Simulation summary

## rhombohedral GdYBi$_2$ in R-3m
PBEsol+U results
mean Fermi speed: 6.770 10⁵ m/s
largest on-site spin moment: 7.094 μB

## orthorhombic Si$_2$CGe in Pmm2
PET-MAD-S 1.6 (machine-learned potential) results
V/N: 15 Å³ per atom

## cubic KTaO$_3$, -0.8% biaxial strain in the (001) plane
DFT (PBEsol) results
D$_{calc}$: 7.100 g/cc
average nearest-neighbor distance: 2.147 angstrom
smallest first-neighbour distance of oxygen: 1.979 angstrom
maximum distance from O to its first-shell neighbors: 2.001 angstrom
relative change in the (001) interplanar spacing: 0.280 %
experimental value: unstrained KTaO3 (cubic perovskite, Pm-3m): density = 7.022 g/cm³ (calculated from crystal structure)

## CsKGe2Cl6 in P4/mmm, at 1.5 GPa
DFT (PBEsol) results
unit-cell edge length a: 5.092 angstrom
c lattice constant: 10.20 angstrom
D$_{calc}$: 3.328 g/cc
average nearest-neighbor distance: 2.748 angstrom
smallest first-neighbour distance of germanium: 2.523 angstrom
maximum distance from Ge to its first-shell neighbors: 2.576 angstrom

## cubic RbI in Fm-3m, on the lattice of KI
r2SCAN meta-GGA results
hole conductivity effective mass (directional harmonic mean): 0.993 m₀

## MnP-type NiSi in Pnma, +0.5% uniaxial strain along [010]
DFT (PBE) results
unit-cell edge length a: 5.186 angstrom
unit-cell parameter b: 3.358 angstrom
c lattice constant: 5.618 angstrom
D$_{calc}$: 5.891 g/cc
average nearest-neighbor distance: 2.288 angstrom
smallest first-neighbour distance of nickel: 2.288 angstrom
experimental value: NiSi (orthorhombic Pnma): a = 5.178, b = 3.331 Å (Pnma setting, powder XRD, on the paper's own axes); unstrained NiSi (B31 (MnP type), Pnma): density = 5.86 g/cm³

## chalcopyrite CuGaSe$_2$ in I-42d, +1.2% biaxial strain in the (001) plane
PBE+D3(BJ) results
energy relative to the unstrained structure: 1.514 meV atom⁻¹
average in-plane stress (tensile positive): 0.901 GPa

## Cs3YbF6 in Fm-3m
DFT (PBE) results
D$_{calc}$: 4.530 g/cc
unit-cell edge length a: 10.02 angstrom

## trigonal Te in P3121
r2SCAN meta-GGA results
remark: doubtful: it relaxed to a cell whose proportions differ from the given one's by over 8%
bulk modulus B: 16 GPa
experimental value: bulk modulus = 23 GPa (measurement temperature between 1 and 300 K)

## AuGaSeTe in R3m
PBE+D3(BJ)+SOC results
DOS within ~0.2 eV of E$_F$: 0.192 states/eV per atom
mean Fermi speed: 3.607 10⁵ m/s

## trigonal InGaP$_2$ in P3m1, -2.4% biaxial strain in the (0001) plane
r2SCAN meta-GGA results
theoretical smallest valence-to-conduction band gap at the same k-point: 1.177 eV
experimental value: unstrained Ga0.5In0.5P (alloy, F-43m): band gap = 1.92 eV (298 K, totally disordered alloy, near 1:1 Ga:In)

## monoclinic Pb$_6$S$_3$SeTe$_2$ in C2/m
PET-OMAD-S (machine-learned potential) results
V/N: 29 Å³ per atom

## triclinic CuMnO$_2$ in P-1
DFT (PBEsol) results
electron effective mass: 0.86 m₀

## monoclinic Bi$_2$CuSn in C2/m, at 0.5 GPa
DFT (PBE) results
DOS within ~0.2 eV of E$_F$: 0.529 states/eV per atom
mean Fermi speed: 9.625 10⁵ m/s

## trigonal TiSiO$_4$ in P321
DFT (PBEsol) results
D$_{calc}$: 2.041 g/cc
average nearest-neighbor distance: 1.701 angstrom

## orthorhombic W$_2$SSe$_3$ in Pmn2$_1$, -0.75% biaxial strain in the (001) plane
r2SCAN meta-GGA results
remark: doubtful
electron effective mass: 0.44 m₀

## rhombohedral EuPbS$_2$ in R-3m
DFT (PBEsol) results
V/N: 25 Å³ per atom

## Al2Zr2O7 in C2/m
r2SCAN meta-GGA results
D$_{calc}$: 4.196 g/cc
average nearest-neighbor distance: 1.809 angstrom

## cubic Sn$_3$SiGe$_4$ in P-43m
DFT (PBEsol) results
V/N: 27 Å³ per atom

## famatinite Cu$_3$SbS$_4$ in I-42m, -0.75% biaxial strain in the (001) plane
r2SCAN meta-GGA results
V/N: 19 Å³ per atom
experimental value: unstrained Cu3SbS4 (I-42m): volume = 19.55 Å³/atom (diffraction)

## trigonal Nb$_3$CS$_2$ in P-3m1, at 6 GPa
LAK results
theoretical band gap E$_g$: 0.0 eV

## tetragonal LaFe$_2$P$_2$ in I4/mmm
RPBE results
DOS within ~0.2 eV of E$_F$: 0.699 states/eV per atom

## NbMoSe$_4$, two-dimensional structure, -1.6% biaxial strain in its plane
DFT (PBEsol) results
DOS within ~0.2 eV of E$_F$: 0.724 states/eV per atom
energy relative to the unstrained structure: 6.400 meV atom⁻¹
average in-plane stress σ$_{2D}$ (+ tensile, − compressive): -1.797 N/m

## hexagonal HfVN$_2$ in P-6m2
DFT (PBEsol) results
DOS within ~0.2 eV of E$_F$: 0.433 states/eV per atom